First-principles data

According to PET-MAD-S 1.6 (machine-learned potential), 1T-palladium ditelluride (-1.5% axial strain in the [11-20] direction) has a volume of 25.2 Å³ per atom. When unstrained PdTe2 (P-3m1) is measured, the volume is 23.90 Å³/atom (113 K, diffraction).

According to DFT-LDA, Sr4S3O in Pm-3m has a volume of 24.0 Å³ per atom.

According to r²SCAN, TaWSi4 in P4/mmm has a volume of 13.9 Å³ per atom.

According to GGA-PBE, GaN (gallium nitride) has a volume of 12.1 Å³ per atom. In experiments on it, the volume is 11.52 Å³/atom (diffraction).

According to GGA-PBE, B1 calcium sulfide (+2.4% axial strain in the [001] direction) has a volume of 23.7 Å³ per atom. Experiment gives unstrained CaS (Fm-3m) a volume of 23.03 Å³/atom (diffraction).

At the SCAN level, nitratine (sodium nitrate) (pressure: 2.5 GPa) shows a volume of 11.1 Å³ per atom. Experiment gives NaNO3 (R-3c) at ambient pressure a volume of 12.69 Å³/atom (diffraction).

At the GGA-PBEsol level, MgZnSSe in P3m1 (pressure: 3 GPa) shows a volume of 21.5 Å³ per atom.

According to MACE-MPA-0 (machine-learned potential), LaRhSi3 in I4mm has a volume of 18.3 Å³ per atom.

At the DFT-LDA level, antifluorite sodium selenide in Fm-3m (biaxial ε∥ = +2%, (110) plane) shows a volume of 25.4 Å³ per atom. In the lab, unstrained Na2Se (Fm-3m) shows a volume of 26.31 Å³/atom (diffraction).

According to GGA-PBEsol, half-Heusler ScNiSb (biaxial ε∥ = +0.75%, (001) plane) has a volume of 18.5 Å³ per atom.

At the GGA-PBEsol level, Ta2RuCu in P4mm shows a volume of 15.1 Å³ per atom.

At the r²SCAN level, B2NAs in P-4m2 (pressure: 9 GPa) shows a volume of 9.2 Å³ per atom.

According to RPBE, Mo3Ir in P-6m2 has a volume of 15.8 Å³ per atom.

At the DFT-LDA level, γ-magnesium silver antimonide shows a volume of 21.8 Å³ per atom. Experiment gives MgAgSb (I-4c2) a volume of 22.27 Å³/atom (diffraction).

At the PET-MAD-S 1.6+D3(BJ) (machine-learned potential) level, NaInSe2 in R-3m shows a volume of 23.4 Å³ per atom. When it is measured, the volume is 23.79 Å³/atom (diffraction).

At the PET-OMAD-S (machine-learned potential) level, TiCu2Pt in Fm-3m shows a volume of 13.2 Å³ per atom.

According to SevenNet-0 (machine-learned potential), CsVBr3 in P63/mmc has a volume of 33.9 Å³ per atom. Experiment gives CsVBr3 (P63/mmc) a volume of 31.36 Å³/atom (diffraction).

At the GGA-PBE level, β1-Cu3Al shows a volume of 12.6 Å³ per atom.

At the GGA-PBE level, CsCl-type TaW shows a volume of 17.0 Å³ per atom.

At the WC level, NiB in Cmcm (+3% biaxial strain in the (001) plane) shows a volume of 8.2 Å³ per atom. Measurements on unstrained NiB (Cmcm) find a volume of 8.02 Å³/atom (diffraction).

At the GGA-PBEsol level, Au2CuAl in I-4m2 shows a volume of 14.9 Å³ per atom.

At the GGA-PBE level, B2 YAu in Pm-3m shows a volume of 23.4 Å³ per atom. Measurements on it find a volume of 22.54 Å³/atom (diffraction).

According to PET-OMAD-S (machine-learned potential), B1 rubidium chloride has a volume of 35.0 Å³ per atom. Experiment gives RbCl (Fm-3m) a volume of 35.63 Å³/atom (diffraction).

At the r²SCAN+rVV10 level, NaCl-type sodium bromide shows a volume of 25.6 Å³ per atom. Experimentally, it has a volume of 26.64 Å³/atom (diffraction).

At the PBE+D3(BJ) level, c-boron nitride (-2% axial strain in the [110] direction) shows a volume of 5.8 Å³ per atom. In the lab, unstrained BN (F-43m) shows a volume of 5.91 Å³/atom (diffraction).

At the GGA-PBEsol level, HfMoN2 in P-6m2 shows a volume of 10.6 Å³ per atom.

At the GGA-PBEsol level, NiAs-type SnCu in P63/mmc (-1% axial strain in the [0001] direction) shows a volume of 18.2 Å³ per atom. Experiment gives unstrained SnCu (P63/mmc) a volume of 19.33 Å³/atom (diffraction).

At the r²SCAN level, perovskite KZnF3 in Pm-3m shows a volume of 13.3 Å³ per atom. Experimentally, it has a volume of 13.29 Å³/atom (diffraction).

According to GGA-PBEsol, TiIrCoAl in P4mm has a volume of 13.1 Å³ per atom.

At the PET-OMAD-S (machine-learned potential) level, ordered BeSe0.75S0.25 in P-43m shows a volume of 16.2 Å³ per atom.

According to EAM (force field), B2 nickel monoaluminide (pressure: 2.5 GPa) has a volume of 11.2 Å³ per atom. In experiments on NiAl (Pm-3m) at ambient pressure, the volume is 11.96 Å³/atom (diffraction).

At the rigid-ion Morse (force field) level, B3 zinc oxide shows a volume of 11.7 Å³ per atom. When ZnO (P63mc) is measured, the volume is 11.90 Å³/atom (293 K, diffraction).